Calculated properties

We ran PBEsol on zirconium monophosphide (P63/mmc) (in the unit cell of ZrAs) and found that its calculated electronic band gap is 0.0 eV.
When IrNi3Si4 (Pm) (-1.5% biaxial strain parallel to (010)) is calculated with r2SCAN, the lattice parameter a is 5.116 Å, the b lattice parameter is 3.421 Å, the cell length c is 5.697 Å, the mass per unit volume is 8.004 g/cm³, the mean nearest-neighbour distance is 2.297 Å and the minimum first-shell distance around Si is 2.254 Å.
We ran LAK on IrRh (Pmmm) (under uniaxial strain of -0.5% in the [001] direction) and found that its mean density of states in a window of roughly ±0.2 eV centred on EF is 1.068 states/eV per atom.
When SnSi5 (I-4m2) is calculated with GFN1-xTB (tight binding), the mean atomic volume is 23 Å^3/atom.
We ran MACE-MPA-0 (machine-learned potential) on ordered HfS1.75Se0.25 (R3m) and found that its Voigt–Reuss–Hill shear modulus is 26.59 GPa, its E_VRH is 65.72 GPa, its c11 is 77.89 GPa, its c12 is 22.50 GPa, its c13 is 21.33 GPa and its c33 is 87.36 GPa.
When CSi3 (P3m1) (+2.4% biaxial strain in the (0001) plane) is calculated with Tersoff (force field), the total energy per atom referenced to zero strain is 13.51 meV atom⁻¹ and the average in-plane stress (tensile positive) is 5.981 GPa.
When WSnS2Se2 (P3m1) is calculated with LDA (remark: doubtful: it includes the strain energy of another functional's geometry), the heat of formation is -0.4 eV/atom.
When Sc2BiAlO6 (R3) (under uniaxial strain of -1% in the [0001] direction) is calculated with PBEsol, the total energy per atom referenced to zero strain is 0.641 meV atom⁻¹ and the σ (uniaxial, tension positive) is -1.620 GPa.
We ran rev-vdW-DF2 on MnMoAs2Cl2 (Cm) (under biaxial strain of +2.4% in the (001) plane, other dimensions fixed) and found that its magnetic moment per atom is 0.4 μ_B/atom.
We ran PET-OMat-S (machine-learned potential) on Cs2YAsSe (P-6m2) (remark: doubtful: it relaxed to a cell whose proportions differ from the given one's by over 8%) and found that its lowest optical phonon frequency at Γ (imaginary shown as negative) is 11.78 cm⁻¹.
We ran LDA on IrGe (Pnma) (+1% biaxial strain parallel to (001)) and found that its calculated electronic band gap is 0.0 eV. Measurements on unstrained IrGe (Pnma) find a band gap of 0 eV (a metal, no gap).
We ran rev-vdW-DF2 on NbWTe4 (P-6m2) and found that its mean density of states in a window of roughly ±0.2 eV centred on EF is 0.584 states/eV per atom.
When ordered Mg0.25Cd0.75S (Amm2) is calculated with r2SCAN, the CBM effective mass is 0.19 m_e.
When LaLuAl2O6 (Fm-3m) is calculated with PBE (remark: doubtful: it includes the strain energy of another functional's geometry), the heat of formation is -3.1 eV/atom.
When a sheet of ordered InTe0.5Se0.5 (under an in-plane biaxial strain of +2%) is calculated with PET-OMat-S (machine-learned potential), the lowest optical phonon frequency at Γ (imaginary shown as negative) is 33.75 cm⁻¹.
We ran PBE on Ta3W2Ru5 (P2/m) and found that its mean density of states in a window of roughly ±0.2 eV centred on EF is 0.625 states/eV per atom.